GeHf5N8 (Pm) / PET-OMAD-S+D3(BJ) (machine-learned potential) / Voigt–Reuss–Hill shear modulus: 47.70 GPa / E_VRH: 128.8 GPa / ν_VRH: 0.350 / polycrystalline P-wave velocity: 4.897 km s⁻¹ / vt (polycrystal): 2.350 km s⁻¹ / Debye temperature derived from elastic moduli: 320.5 K
FeScTa2 (P4/mmm) / SevenNet-l3i5 (machine-learned potential) / Voigt–Reuss–Hill shear modulus: 23.11 GPa / E_VRH: 65.81 GPa / elastic tensor component C11: 185.2 GPa / elastic tensor component C12: 133.9 GPa / elastic tensor component C13: 124.5 GPa / elastic tensor component C33: 166.9 GPa
ordered Cd0.25Hg0.75S0.75Te0.25 (P3m1) / Stillinger-Weber (force field) / Voigt–Reuss–Hill shear modulus: 22.19 GPa / E_VRH: 59.07 GPa / elastic tensor component C11: 86.75 GPa / elastic tensor component C12: 43.19 GPa / elastic tensor component C13: 41.80 GPa / elastic tensor component C33: 97.93 GPa
Si7Ge3Sn4 (R3m) / PET-OMAD-S (machine-learned potential) / Voigt–Reuss–Hill shear modulus: 25.55 GPa / E_VRH: 67.55 GPa / elastic tensor component C11: 99.68 GPa / elastic tensor component C12: 40.40 GPa / elastic tensor component C13: 43.29 GPa / elastic tensor component C33: 117.7 GPa
Cu (Fm-3m) / EAM (force field) / Voigt–Reuss–Hill shear modulus: 47.98 GPa / E_VRH: 129.0 GPa / elastic tensor component C11: 170.1 GPa / elastic tensor component C12: 121.8 GPa / elastic tensor component C44: 75.83 GPa; vs lab value: shear modulus 46 GPa (298 K, annealed), Young's modulus 129.8 GPa (isotropic), C11 169 GPa (cubic, single crystal, 298 K, adiabatic), C12 122.5 GPa (fcc, single crystal, listed beside 0 K calculations), C44 75.4 GPa (cubic, single crystal, 298 K)
AsB2P (P-4m2) / GFN1-xTB (tight binding) / Voigt–Reuss–Hill shear modulus: 131.3 GPa / E_VRH: 308.2 GPa / elastic tensor component C11: 349.6 GPa / elastic tensor component C12: 34.74 GPa / elastic tensor component C13: 89.69 GPa
Pb3SeTe2 (P-6m2) / rev-vdW-DF2 / Voigt–Reuss–Hill shear modulus: 17.95 GPa / E_VRH: 46.92 GPa / elastic tensor component C11: 55.69 GPa / elastic tensor component C12: 30.43 GPa / elastic tensor component C13: 30.07 GPa
AlPtTiW (P4mm) / SevenNet-l3i5 (machine-learned potential) / Voigt–Reuss–Hill shear modulus: 61.50 GPa / E_VRH: 167.2 GPa / elastic tensor component C11: 233.2 GPa / elastic tensor component C12: 179.5 GPa / elastic tensor component C13: 176.4 GPa / elastic tensor component C33: 256.3 GPa
Zr (Fm-3m) / PET-MAD-S 1.6 (machine-learned potential) / Voigt–Reuss–Hill shear modulus: 16.72 GPa / E_VRH: 46.58 GPa / elastic tensor component C11: 75.60 GPa / elastic tensor component C12: 71.01 GPa / elastic tensor component C44: 45.31 GPa / ν_VRH: 0.393; vs lab value: Zr (P63/mmc): shear modulus 36.8 GPa, Young's modulus 96.6 GPa (sound velocities); Zr (hcp, P63/mmc): Poisson's ratio 0.33 (polycrystal, 97.6% purity, textured)
AlBi2FeO6 (P4/mmm) / MACE-MPA-0 (machine-learned potential) / Voigt–Reuss–Hill shear modulus: 88.59 GPa / E_VRH: 217.9 GPa / elastic tensor component C11: 268.1 GPa / elastic tensor component C12: 56.82 GPa / elastic tensor component C13: 82.43 GPa / elastic tensor component C33: 231.1 GPa
KLaO6Sn2 (P4/mmm) / PBEsol / Voigt–Reuss–Hill shear modulus: 87.67 GPa / E_VRH: 221.7 GPa / elastic tensor component C11: 293.6 GPa / elastic tensor component C12: 77.24 GPa / elastic tensor component C13: 92.67 GPa
NbTa5 (P2/m) / PET-MAD-S 1.6 (machine-learned potential) / Voigt–Reuss–Hill shear modulus: 30.73 GPa / E_VRH: 85.47 GPa
R8 Si (R-3) / vdW-DF-C09 / Voigt–Reuss–Hill shear modulus: 63.22 GPa / E_VRH: 150.9 GPa / energy difference ΔE with respect to the Cmcm phase: -8.31 meV/atom / ν_VRH: 0.193 / Vickers hardness (empirical model): 9.546 GPa / polycrystalline P-wave velocity: 8.075 km s⁻¹; vs lab value: Si (Fd-3m): shear modulus 68.1 GPa (treated as isotropic solid), Young's modulus 163 GPa (single crystal, listed for {111} crack plane), Poisson's ratio 0.28 (298 K), microindentation hardness 1150 kgf/mm², longitudinal speed of sound 9 km/s (anisotropic)
C3SiV4 (P6_3/mmc) / PET-MAD-S 1.6 (machine-learned potential) / Voigt–Reuss–Hill shear modulus: 149.4 GPa / E_VRH: 364.4 GPa / elastic tensor component C11: 398.9 GPa / elastic tensor component C12: 113.8 GPa / elastic tensor component C13: 127.2 GPa / elastic tensor component C33: 415.5 GPa
CoFe3Ni8 (Pmmm) / EAM (force field) / Voigt–Reuss–Hill shear modulus: 67.82 GPa / E_VRH: 178.2 GPa / ν_VRH: 0.314 / polycrystalline P-wave velocity: 5.371 km s⁻¹ / vt (polycrystal): 2.798 km s⁻¹ / Debye temperature derived from elastic moduli: 417.6 K
AgMo7 (Im-3m) / SevenNet-0 (machine-learned potential) / Voigt–Reuss–Hill shear modulus: 31.79 GPa / E_VRH: 90.98 GPa / elastic tensor component C11: 263.7 GPa / elastic tensor component C12: 197.3 GPa / elastic tensor component C44: 30.89 GPa / ν_VRH: 0.431